DFT results

Mn3 Ti2 Y1 (P4/mmm), lattice parameters set to YTi₂Ru₃ values | DFT-r2SCAN (remark: doubtful; without LO-TO splitting) | highest phonon wavenumber at q = 0 (without LO–TO splitting): 249 1/cm
Hf2 N1 Zn1 (P6₃/mmc), under 1.5 GPa | PET-OMat-S (machine-learned potential) (remark: without LO-TO splitting) | highest phonon wavenumber at q = 0 (without LO–TO splitting): 538 1/cm
Cd8 S6 Se1 Te1 (R3m), -1% [0001] uniaxial strain | Stillinger-Weber (force field) (remark: without LO-TO splitting) | highest phonon wavenumber at q = 0 (without LO–TO splitting): 376 1/cm
La1 Lu1 S2 (R3m) | DFT-PBEsol (remark: without LO-TO splitting) | highest phonon wavenumber at q = 0 (without LO–TO splitting): 306 1/cm
Ba1 F1 Na1 Te1 (P4/nmm) | r2SCAN+D3(BJ)-ATM (remark: without LO-TO splitting) | highest phonon wavenumber at q = 0 (without LO–TO splitting): 267 1/cm
C4 Mo2 Nb1 Ta1 (Pmm2) | DFT-PBEsol (remark: without LO-TO splitting) | highest phonon wavenumber at q = 0 (without LO–TO splitting): 668 1/cm
Ge1 O8 Zr3 (C2/m) | rigid-ion Morse (force field) (remark: without LO-TO splitting) | highest phonon wavenumber at q = 0 (without LO–TO splitting): 955 1/cm
Co1 Ru7 (Fm-3m) | MACE-MPA-0 (machine-learned potential) (remark: without LO-TO splitting) | highest phonon wavenumber at q = 0 (without LO–TO splitting): 159 1/cm
Cu3Ir4Sn2 (P-3m1), on the lattice of Cu3Ir4Ge2 | DFT-PBEsol (remark: without LO-TO splitting) | highest phonon wavenumber at q = 0 (without LO–TO splitting): 266 1/cm
FeSeS (Pmn21), +1.5% shear strain between [010] and [001] | DFT-PBEsol (remark: without LO-TO splitting) | highest phonon wavenumber at q = 0 (without LO–TO splitting): 428 1/cm
Ag2 Rb2 Se1 Te1 (P-6m2), (10-10) biaxial strain, ε = -2% | DFT-PBEsol (remark: without LO-TO splitting) | highest phonon wavenumber at q = 0 (without LO–TO splitting): 173 1/cm
In1 P1 | DFT (LDA) (remark: without LO-TO splitting) | highest phonon wavenumber at q = 0 (without LO–TO splitting): 303 1/cm; vs experimental value: highest zone-centre phonon 308.2 cm⁻¹ (zincblende, 4.2 K, quoted from earlier work)
Ir1 Ti1 (Cmmm), +1.5% (001) biaxial strain, out-of-plane dimension fixed | DFT-HSE06 (remark: without LO-TO splitting) | highest phonon wavenumber at q = 0 (without LO–TO splitting): 307 1/cm
lautite (CuAsS) (Pnma) | DFT-PBEsol (remark: without LO-TO splitting) | highest phonon wavenumber at q = 0 (without LO–TO splitting): 366 1/cm
Au1 Si1 Sr1 (P6₃/mmc) | DFT-PBEsol (remark: without LO-TO splitting) | highest phonon wavenumber at q = 0 (without LO–TO splitting): 299 1/cm
B19 TiPt (Pmma), +2% biaxial strain in the (001) plane, other dimensions held | EAM (force field) (remark: without LO-TO splitting) | highest phonon wavenumber at q = 0 (without LO–TO splitting): 228 1/cm
Nb4Ta3Mo2 (P-3m1), on the lattice of Nb4W3Mo2 | DFT-PBEsol (remark: without LO-TO splitting) | highest phonon wavenumber at q = 0 (without LO–TO splitting): 236 1/cm
Ni6 Si4 Zr1 (P-6m2) | PET-OMat-S (machine-learned potential) (remark: without LO-TO splitting) | highest phonon wavenumber at q = 0 (without LO–TO splitting): 417 1/cm
Ge1 Mn2 (P6₃/mmc), +3% [0001]/[11-20] shear strain | DFT-r2SCAN (remark: without LO-TO splitting) | highest phonon wavenumber at q = 0 (without LO–TO splitting): 278 1/cm
Au2 Pt3 Rh3 Zn4 (I4/mmm), uniaxial ε_[001] = -2.4%, ε_⊥ = 0 | DFT-PBEsol (remark: without LO-TO splitting) | highest phonon wavenumber at q = 0 (without LO–TO splitting): 259 1/cm
Au1 In1 Te4 (C2/m) | DFT-r2SCAN (remark: without LO-TO splitting) | highest phonon wavenumber at q = 0 (without LO–TO splitting): 177 1/cm
RbOsF6 (R-3m) | DFT-HSE06 (remark: without LO-TO splitting) | highest phonon wavenumber at q = 0 (without LO–TO splitting): 695 1/cm
ZrGa2-type TiAl₂, -3% (100) biaxial strain, out-of-plane dimension fixed | HSE03 (remark: without LO-TO splitting) | highest phonon wavenumber at q = 0 (without LO–TO splitting): 395 1/cm
Pb1 Se2 Te2 Zn3 (Pm) | DFT-HSE06 (remark: without LO-TO splitting) | highest phonon wavenumber at q = 0 (without LO–TO splitting): 219 1/cm